Ge1 N2 Zn1 (R-3m, no. 166)
functional: GGA-PBEsol
reciprocal of the direction-averaged inverse hole effective mass: 0.619 m₀
Voigt–Reuss–Hill shear modulus: 101.0 GPa
polycrystalline Young's modulus (Hill): 262.0 GPa
single-crystal elastic constant C11: 443.9 GPa
single-crystal elastic constant C12: 129.5 GPa

wurtzite ZnS (P63mc, no. 186)
functional: rev-vdW-DF2
reciprocal of the direction-averaged inverse hole effective mass: 0.431 m₀
measured: hole mass 0.49 m_e (in the basal plane, top)

F1 Li1 (Fm-3m, no. 225), (111)-plane biaxial strain: +1%, cell clamped out of plane
functional: revPBE
remark: doubtful
reciprocal of the direction-averaged inverse hole effective mass: 2.362 m₀

zinc-blende CdTe (F-43m, no. 216), (110)-plane biaxial strain: -1.5%, cell clamped out of plane
functional: GGA-PBE
reciprocal of the direction-averaged inverse hole effective mass: 0.163 m₀
measured: unstrained CdTe (zincblende, F-43m): hole mass 0.66 m_e

BaMg2Sb2 (P-3m1), at 1.5 GPa
functional: GGA-PBEsol
reciprocal of the direction-averaged inverse hole effective mass: 0.227 m₀

ordered Sc0.5Al0.5N (R-3m, no. 166)
functional: PW91
reciprocal of the direction-averaged inverse hole effective mass: 0.484 m₀

Na3LiTe2 (Pn-3m)
functional: GGA-PBEsol
reciprocal of the direction-averaged inverse hole effective mass: 0.591 m₀
Voigt–Reuss–Hill shear modulus: 10.37 GPa
polycrystalline Young's modulus (Hill): 26.82 GPa
maximum zone-centre phonon frequency ω_max of the modelled cell: 247.2 cm⁻¹
E_mix (ref. Li2Te and Na2Te, both Fm-3m): 37.17 meV/atom
polycrystalline Poisson's ratio ν (Hill average): 0.293

half-Heusler ScNiSb, biaxial ε_∥ = +1%, (111) plane
functional: LDA
remark: doubtful: the gap is so narrow that the bands may be inverted
reciprocal of the direction-averaged inverse hole effective mass: 0.359 m₀

As1 B2 Sb1 (R3m, no. 160)
functional: GGA-PBEsol
reciprocal of the direction-averaged inverse hole effective mass: 0.222 m₀

ordered Ge0.25Si0.75 (P3m1, no. 156), uniaxially strained by -1.5% along [0001]
functional: GGA-PBE
reciprocal of the direction-averaged inverse hole effective mass: 0.208 m₀

NaI (Fm-3m)
functional: LDA
reciprocal of the direction-averaged inverse hole effective mass: 0.709 m₀

calcite-type CdCO3
functional: GGA-PBEsol
reciprocal of the direction-averaged inverse hole effective mass: 1.615 m₀
Voigt–Reuss–Hill shear modulus: 34.23 GPa
polycrystalline Young's modulus (Hill): 92.43 GPa
single-crystal elastic constant C11: 186.6 GPa
single-crystal elastic constant C12: 98.97 GPa
single-crystal elastic constant C13: 78.70 GPa

zinc-blende BeSe (F-43m, no. 216), biaxial ε_∥ = -0.75%, (001) plane
functional: rSCAN
reciprocal of the direction-averaged inverse hole effective mass: 0.367 m₀
energy difference ΔE with respect to the unstrained lattice: 0.967 meV/atom
average of the two in-plane principal stresses (tension taken as positive): -1.138 GPa

Al1 B2 N2 P1 (I-4m2, no. 119), biaxial ε_∥ = +2.4%, (001) plane
functional: LDA
reciprocal of the direction-averaged inverse hole effective mass: 0.409 m₀
energy difference ΔE with respect to the unstrained lattice: 13.29 meV/atom
average of the two in-plane principal stresses (tension taken as positive): 9.422 GPa

antifluorite Na2S, at 8 GPa
functional: GGA-PBE
remark: doubtful
reciprocal of the direction-averaged inverse hole effective mass: 0.993 m₀

cristobalite-type BAsO4 (I-4, no. 82), at 2.5 GPa
functional: GGA-PBEsol
remark: doubtful
reciprocal of the direction-averaged inverse hole effective mass: 2.280 m₀